DFT results

Li (space group Fm-3m), +3% biaxial strain in the (111) plane / PBEsol / volume per atom: 21.1 Å3/atom; vs observed: unstrained Li (Fm-3m): volume 21.35 Å³/atom (diffraction)
FeCo3 (space group P4/mmm, No. 123) / PBEsol / volume per atom: 10.6 Å3/atom
Sr2HfPbO6 (space group Fm-3m, No. 225) / MACE-MPA-0 (machine-learned potential) / formation enthalpy: -2.65 eV per atom
SnGeO4 (space group Cmmm, No. 65), under uniaxial strain of +1.6% in the [100] direction, other dimensions fixed / SCAN / theoretical bandgap energy: 0.95 eV
Cs3LuBr6 (space group Fm-3m, No. 225), under an applied pressure of 1.5 GPa / PBE0@PBE / theoretical direct gap E_g,dir: 6.153 eV
Ta7NbC8 (space group C2/m), -1% biaxial strain in the (001) plane / r2SCAN+D3(BJ) / theoretical bandgap energy: 0.00 eV
Al2PAs (space group F-43m) / MACE-MPA-0 (machine-learned potential) / lowest zone-center optical phonon frequency (negative if imaginary): 84.66 cm⁻¹
BaSn2PAs (space group P4mm) / r2SCAN / lattice constant a: 5.156 Å / c-axis length: 6.414 Å / calculated density: 4.680 g/cc / mean nearest-neighbour distance: 2.794 Å
CoPt4Pd3Si8 (space group Pm, No. 6) / r2SCAN / volume per atom: 14.5 Å3/atom
VWN2 (space group Imm2, No. 44), -3% uniaxial deformation along [100] / r2SCAN / longest center-to-vertex distance in the N coordination polyhedron: 2.137 Å / average transverse strain: 0.608 %
WMoS3Te (space group P3m1), +3% biaxial strain in the (0001) plane / PBE+D3(BJ) / E_strain: 23.53 meV/atom / mean in-plane normal stress in the tension-positive convention: 6.579 GPa
Fe2CoNi (space group Pmmm, No. 47), ε_biax = +2% in the (100) plane / PBEsol / lattice constant a: 2.446 Å / lattice parameter b: 3.547 Å / c-axis length: 5.095 Å / calculated density: 8.614 g/cc / mean nearest-neighbour distance: 2.446 Å / min. Ni–1NN distance: 2.446 Å